Crystal; Symmetry; System; Theory; Remark; Theoretical energy band gap [eV]; expt.
alpha-FeP4; #14; -; vdW-DF-cx; -; 0.90; band gap 0.32 eV (monoclinic, 300 K, thermal gap, twice the resistivity activation energy, resistivity vs temperature)
monoclinic Sr2CaWO6; #14; structure relaxed at the r²SCAN level; hybrid DFT (HSE06); -; 4.65; band gap 3.6 eV (powder, diffuse reflectance)
orthorhombic NaSc(SeO3)2; #62; structure relaxed at the r²SCAN level; G0W0 from r2SCAN; -; 6.63; optical gap 5.5 eV (298 K, UV-vis diffuse reflectance)
CdI2-type TiCl2; -; -; RPBE; -; 0.13; -
ilmenite-type MnTiO3; -; at the r2SCAN+U geometry; G0W0 from HSE06; -; 4.19; -
monoclinic CrS; -; -; B3LYP; -; 2.61; -
monoclinic PbCu2O2; #15; structure relaxed at the r²SCAN level; r2SCANh; -; 1.48; band gap 1.7 eV (powder, optical measurement)
monoclinic BaGa2Ge2O8; #14; -; r2SCANh; -; 5.09; -
CsCl-type CsI; Pm-3m; on the r2SCAN+rVV10 structure; hybrid DFT (HSE06); -; 4.96; band gap 6.0 eV
pyrite-type PtSb2; -; -; r2SCAN0; -; 0.74; band gap 0.11 eV (10 K)
rhombohedral InF3; #167; structure relaxed at the r²SCAN level; G0W0 from r2SCAN, plus r2SCAN's shift by spin-orbit coupling; -; 8.56; band gap 8.2 eV
HoPO4; I41/amd; -; r2SCAN0; 4f levels left out; 9.29; -
orthorhombic HoCoO3; -; -; hybrid DFT (HSE06); 4f levels left out; 3.21; -
chalcopyrite CuAlSe2; -; structure relaxed at the r²SCAN level; hybrid DFT (HSE06); -; 2.23; band gap 2.67 eV (chalcopyrite, 298 K)
rhombohedral V2O3; -; -; PBE0; -; 2.83; V2O3 (phase not stated): band gap 0.6 eV (approximate, insulating phase below about 150 K)
erlichmanite (OsS2); -; -; DFT (PBE); -; 0.00; optical gap 2.0 eV (300 K, direct)
rhombohedral NaLuS2; #166; structure relaxed at the r²SCAN level; DD-RSH-CAM with spin-orbit coupling; -; 3.95; -
Na2WO4; Fd-3m; -; HSEsol; -; 6.69; -
Magnéli phase Ti4O7; -; -; SCAN; -; 0.37; Ti4O7 (phase not stated): optical gap 0.25 eV (low-temperature phase, absorption onset near 5 um, optical absorption onset)
triclinic BaPd(IO3)4; #1; structure relaxed at the r²SCAN level; G0W0 from r2SCAN; -; 4.14; band gap 1.97 eV (UV-vis diffuse reflectance)
α-Cr2O3; -; at the r2SCAN+U geometry; hybrid DFT (HSE06); -; 4.52; band gap 3.3 eV (mostly optical)
LiGaSe2; Pna21; on the r2SCAN structure; DD-RSH-CAM with spin-orbit coupling; -; 3.82; band gap 3.57 eV
La2O2Te; I4/mmm; on the r2SCAN structure; hybrid DFT (HSE06); -; 2.77; -
tetragonal PdSe; #135; -; AM05; -; 0.17; PdSe (P42/m): band gap 0.2 eV (thermal gap)
hexagonal Hg3AsS4Cl; #186; structure relaxed at the r²SCAN level; r2SCANh; -; 2.31; band gap 2.41 eV (optical absorption)
beta-LiGaO2; -; structure relaxed at the r²SCAN level; TASK; -; 5.14; optical gap 5.6 eV (at an unstated temperature, on a sample made by ion exchange)
wolframite-type MgMoO4; -; -; HSEsol; -; 4.09; MgMoO4 (C2/m): band gap 4.97 eV (single crystal, optical absorption edge)
LBO (LiB3O5); -; -; PBE0; -; 9.08; band gap 7.78 eV (298 K, direct)
monoclinic KZn4(BO3)3; #13; structure relaxed at the r²SCAN level; G0W0 from r2SCAN, plus r2SCAN's shift by spin-orbit coupling; -; 5.93; -
tetragonal CuFeS2; #122; structure relaxed at the r²SCAN level; G0W0 from HSE06; -; 1.24; band gap 0.53 eV
spinel MnV2O4; -; -; HSE06+D3; D3 may have made this false; 2.43; -
BaSn2S5; Pccn; -; hybrid DFT (HSE06); -; 2.63; BaSn2S5 (orthorhombic): band gap 2.35 eV (single crystal, approximate value)